Simulation summary

According to r2SCAN+rVV10, the 2H-MoS2 (0001) surface has an ionization potential (IP) of 5.70 eV. In the lab, MoS2 (2H monolayer, P63/mmc) shows an ionisation energy of 6.02 eV (monolayer, UPS).

At the r2SCAN level, Ti4ZnB6 in Cmmm shows an incompressibility of 214 GPa.

According to r2SCAN, the (01-15) surface of AgSe in R-3m has a WF of 5.32 eV.

At the r2SCAN+rVV10 level, TlOsOBr4 in C2/m shows a ΔH_f of -0.66 eV per atom.

At the r2SCAN+D4 level, GeSe in Cmc21 shows a theoretical density of 5.42 g/cm3 and an E_hull (compound itself excluded from the hull) of 55 meV/atom. In experiments on GeSe (orthorhombic, Pnma), the density is 5.6 g/cm³ (298 K).

At the r2SCAN level, TiVB2 in Amm2 shows a lowest principal resistivity ρ_min at 300 K (phonon scattering only) of 8.08 μΩ cm, a ratio of the largest to the smallest principal resistivity of 2.72, a ρ_ph(77 K) from Ziman's formula with r2SCAN of 0.51 μΩ cm, a phonon-limited (1/ρ)(dρ/dT) at T = 300 K from r2SCAN of 0.498 % per K, a r2SCAN Drude scattering time τ at 300 K of 17.3 fs and an unscreened plasma frequency ω_p from the r²SCAN functional of 4.52 eV.

According to r2SCAN, CaIrSi in P4/nmm has a total magnetic moment per atom of 0.00 μB per atom.

According to r2SCAN, ScHfRuIr in F-43m has an elastic shear modulus of 99 GPa and a tensile modulus of 253 GPa.

At the r2SCAN, for the best-conducting or the mean polarisation level, Ac4SbS3 in C2/m shows a lowest plasmon energy (best-conducting or mean polarization) of 1.92 eV.

At the r2SCAN level, TiPt5Hg2 in P4/mmm shows a theoretical density of 18.08 g/cm3, an E_hull (compound itself excluded from the hull) of 62 meV/atom, an E_coh per atom of 4.71 eV per atom and a total DOS at the Fermi energy of 0.19 per eV per atom.

At the r2SCAN+rVV10 level, KBaHgAs in F-43m shows a ΔH_f of -0.78 eV per atom.

At the r2SCAN level, MgZr2 in R-3m shows a theoretical density of 4.87 g/cm3, an E_hull (compound itself excluded from the hull) of 57 meV/atom, an E_coh per atom of 4.32 eV per atom and a total DOS at the Fermi energy of 0.45 per eV per atom.

At the AMSET without the carriers' screening of phonons (r2SCAN's bands fitted to HSE06's, with spin-orbit coupling) level, InGaTeSe in R3m (temperature: 600, bands: hse06, carriers: electrons, doping: 19) shows a μ_e (AMSET, 600 K) of 107 cm²/(V s), an AMSET electron mobility along the second-best axis at 600 K of 106 cm²/(V s), a polar optical phonon (POP) fraction of intrinsic electron scattering at 600 K of 87 %, a polar optical phonon scattering rate of electrons in the pure crystal at 600 K of 54.0 per ps, an electron drift mobility μ computed using AMSET at a carrier density of 10¹⁹ cm⁻³ and 600 K of 83 cm²/(V s) and an electron conductivity σ_n at 600 K (10¹⁹ electrons/cm³, AMSET) of 132 S/cm.

At the HSE06 level, Sc2TeSe2 in Immm shows a calculated band gap of 1.33 eV.

According to r2SCAN+rVV10, BaSbSe2F in Pmn21 has a cell volume per atom of 26.9 A^3/atom. In experiments on BaSbSe2F (P-1), the volume is 26.88 Å³/atom (293 K, diffraction).

At the HSE06 level, cubic BaTiO3 shows an ion-clamped dielectric constant of 5.43, a lowest optical phonon frequency at Γ of -246 cm^-1 and a frequency of the highest optical mode at the Γ point (LO–TO splitting included) of 676 cm^-1. Measurements on BaTiO3 (P4mm) find an electronic permittivity of 5.76 (approximate, square of visible refractive index 2.4).

At the r2SCAN+U level, BaPb3Fe2Nb2O12 in Aem2 shows an elastic shear modulus of 56 GPa and a tensile modulus of 147 GPa.

At the r2SCAN level, the Li3Ni7TiO11 (101) surface in P1 shows a γ_surf of 1.47 J/m².

At the r2SCANh level, GeTe in R-3m shows a calculated band gap of 0.49 eV. Measurements on GeTe (distorted rock salt, R3m) find a band gap of 0.6 eV.

At the r2SCANh level, Ba3Nb5O14N in P1 shows a cell volume per atom of 14.0 A^3/atom.

According to rev-vdW-DF2, BiSbAsTe3SI in R3m has a theoretical density of 6.26 g/cm3 and an E_hull (compound itself excluded from the hull) of 24 meV/atom.

At the r2SCAN level, La2ThSc3Bi4Sb2 in C2/m shows a theoretical density of 7.74 g/cm3, an E_hull (compound itself excluded from the hull) of 32 meV/atom, an E_coh per atom of 4.41 eV per atom and a total DOS at the Fermi energy of 0.25 per eV per atom.

According to Boltzmann equation in r2SCAN, Pd3Pt5Se8 in Pmmm has a mean relative spectral width of the phonon modes at 300 K from Boltzmann transport theory at the r²SCAN level of 0.47 %.

At the r2SCAN level, Ni2SiAs in Pmn21 shows a theoretical density of 6.97 g/cm3, an E_hull (compound itself excluded from the hull) of 85 meV/atom and a total DOS at the Fermi energy of 0.40 per eV per atom.